Calculated properties

Zn4O3S (I-42m), at 12 GPa by CHGNet 0.3.0 (machine-learned potential) -> volume 13.0 Å³/atom
kesterite CZTSe, -0.5% biaxial strain in the (100) plane by PET-OMat-S (machine-learned potential) -> energy relative to the unstrained cell 0.262 meV/atom, mean in-plane stress, positive in tension -0.339 GPa
SiO2 (P21/c) by PBEsol -> calculated smallest direct gap 5.567 eV; vs lab value: SiO2 (P42/mnm): optical gap 8.75 eV (single crystal, 290 K, optical absorption threshold)
ZrAl2Si (I4/mmm) by LDA -> resistivity times mean free path, ρλ (in the basal plane) 13.81 10⁻¹⁶ Ω m², resistivity times mean free path, ρλ (along c) 10.36 10⁻¹⁶ Ω m²